First-principles data

According to BEEF-vdW, a neutral sulfur vacancy (site 2 of 2) in BaCu2GeS4 in P3121, No. 152 (24-site supercell) has a calculated widest DOS gap near the Fermi level EF of 1.456 eV and a calculated energy gap between occupied and unoccupied states of 1.456 eV. When undoped BaCu2GeS4 (P3121) is measured, the band gap is 2.49 eV (UV-vis diffuse reflectance). At the PBEsol level, Ni3ZnAl2 intermetallic in P4/mmm, No. 123 shows a volume per atom of 12 Å³ per atom. At the HSE06 level, substitutional scandium on the lutetium site in beta-Lu2Si2O7 (x_Sc = 10%) shows a calculated widest DOS gap near the Fermi level EF of 6.534 eV and a calculated energy gap between occupied and unoccupied states of 6.534 eV. Measurements on undoped Lu2Si2O7 (C2/m) find an optical gap of 7.15 eV (10 K, exciton peak in synchrotron VUV luminescence excitation). At the r2SCAN level, substitutional cadmium on the indium site in Sr3MgIn intermetallic in C2/c, No. 15 (1/6 substitution) shows a density of states within about 0.4 eV of the Fermi energy of 0.716 states/eV per atom. At the PBEsol level, substitutional lead on the indium site in Zr3ZnIn2 intermetallic in P4/mmm, No. 123 (1/18 substitution) shows a substitution energy E_sub of 0.5 eV. According to rev-vdW-DF2, a neutral antimony antisite on the iridium site (site 3 of 3) in strontium iridium tin antimonide Sr2Ir4SnSb3 in P-4m2, No. 115 (30-site supercell, all Δμ = 0 relative to the elemental phases) (remark: doubtful: it includes the strain energy of another functional's geometry) has a defect formation energy of 1.7 eV. According to r²SCAN+SOC, a neutral germanium vacancy in Cu2HgGeSe2Te2 in Fmm2, No. 42 (32-site supercell) has a density of states within about 0.4 eV of the Fermi energy of 0.448 states/eV per atom. At the r2SCAN level, I substituting for Te in Sn4Sb3Te in Cmmm (1 in 4) shows a unit cell dimension a of 8.796 Å, a cell length b of 12.45 Å, a unit-cell parameter c of 4.369 Å, a mean distance between the dopant and its 6 nearest neighbours of 3.298 Å and a change in average atomic volume of 1.299 %. According to HSE06, the strontium ruthenium osmium oxide SrRuOsO6 in P312, No. 149 (remark: doubtful) has a calculated energy gap of 1.1 eV. According to PBEsol, Pb5S3Te2 in R-3m has a C13 of 41.27 GPa, a C33 of 74.15 GPa, a C44 of 47.99 GPa, a νH of 0.263, a longitudinal sound velocity vl (polycrystalline) of 3.393 km s⁻¹ and a polycrystalline transverse sound velocity of 1.924 km s⁻¹. According to HSE12s, Ta in P63/mmc, No. 194 has a density of states within about 0.4 eV of the Fermi energy of 0.582 states/eV per atom. At the r2SCAN level, substitutional silicon on the gallium site in a sheet of manganese gallium selenide Mn2Ga2Se5 (x_Si = 25%) (remark: not the ground state) shows a vertical distance between the top and bottom atoms of 12.61 Å, a mean distance between the dopant and its 4 nearest neighbours of 2.345 Å and a relative change in area per atom of 1.815 %. At the N12 level, a thin film exposing the (001) face of SrPd4Bi2 intermetallic (film thickness ~11 Å, plane indexed on the ordered lattice, As replacing the outermost Bi atoms) shows a work function of 3.5 eV. At the TM level, the (10-10) surface of ScZr2N3 in P-3m1 (8.3 Å film) (remark: doubtful: it includes the strain energy of another functional's geometry) shows a surface energy of 3.4 J m-2. According to HSE06, a (101)-oriented surface of Sc5RhAg4 intermetallic in P4/mmm, No. 123 (13.0 Å thick) has a work function of 3.4 eV. At the r²SCAN+SOC level, the hafnium tantalum platinum silicide HfTa3Pt4Si4 in Pm, No. 6 shows a ΔEf of -0.8 eV per atom. At the r2SCAN level, tetragonal GeO2 shows a unit cell dimension a of 4.414 Å, a unit-cell parameter c of 2.878 Å, a density of 6.197 g/cm³, a nearest-neighbor distance averaged over all atoms of 1.881 Å and an average distance between Ge and its 6 nearest neighbours of 1.891 Å. Measurements on it find a = 4.39, c = 2.86 Å (rutile) and a density of 6.24 g/cm³ (tetragonal). According to HSE06, a (100)-oriented surface of cesium tantalum oxide Cs3TaO4 in I-42m, No. 121 (6.1 Å thick) has an ionization energy of 4.7 eV. According to r2SCAN, substitutional manganese on the germanium site (site 2 of 3) in wollastonite-type CaGeO3 (1/6 substitution) has a net μ_spin per cell of 3 μB and a largest on-site spin moment of 2.392 μB. According to r2SCAN, Sc4N2O3 in C2/m, No. 12 has a ΔEf of -2.9 eV per atom. At the TASK level, a neutral francium vacancy in francium sodium thallium fluoride Fr2NaTlF6 in Fm-3m, No. 225 (40-site supercell) shows a net μ_spin per cell of 0.999 μB. At the PBEsol level, AgCu3Ni2Sn2 intermetallic in C2/m, No. 12 shows a density of states within about 0.4 eV of the Fermi energy of 0.366 states/eV per atom. At the HSEsol+SOC level, a thin film exposing the (10-11) face of ZrGe2O6 (film thickness ~12 Å, plane indexed on the ordered lattice) shows an ionization energy of 8.3 eV. At the r2SCAN level, Sr2MgNiIn6 intermetallic in P-3m1, No. 164 shows a density of states within about 0.2 eV of the Fermi energy of 0.497 states/eV per atom. According to MS-B86bl, a (010)-oriented surface of Au4Al intermetallic in Cmmm, No. 65 (4.9 Å thick) has a density of states within about 0.2 eV of the Fermi energy of 0.295 states/eV per atom. According to r2SCAN, the titanium tantalum gallium carbide Ti3TaGa2C2 in P3m1, No. 156 has a unit cell dimension a of 3.072 Å and a unit-cell parameter c of 13.42 Å. According to r2SCAN, substitutional silicon on the carbon site in Y2CN2O2 in P63/mmc, No. 194 (1/6 substitution) has a unit cell dimension a of 3.709 Å, a unit-cell parameter c of 16.64 Å, a mean distance between the dopant and its 2 nearest neighbours of 1.572 Å and a change in average atomic volume of 1.792 %. At the PBEsol level, the (100) surface of V5Au in Cmmm (4.4 Å film) shows a surface energy of 2.4 J m-2. According to MACE-MPA-0 (machine-learned potential), TiMo8 intermetallic in C2/m, No. 12 has a bulk modulus B of 292 GPa. According to r2SCAN, RaNa2SiS4 in I-42m, No. 121 has a median energy of optical transitions of 7.301 eV. At the r2SCAN level, a (10-10) film of Zr2NiZn3 (about 9 Å thick (on the ordered crystal's own axes), with Hg for the outermost Zn) shows a net magnetic moment μ of 0.3 μB per atom. According to HISS, a neutral palladium vacancy in ZrPtPdIn intermetallic in F-43m, No. 216 (32-site supercell) has a density of states within about 0.4 eV of the Fermi energy of 0.444 states/eV per atom.